WN (tungsten mononitride) (P63/mmc) / DFT-PBEsol / V/N 9.9 Å³ per atom [measured: WN (P-6m2): volume = 10.23 Å³/atom (diffraction)]
Ca1 Li2 O1 Se1 (P4/mmm) / LDA (VWN) / m_e* 0.39 mₑ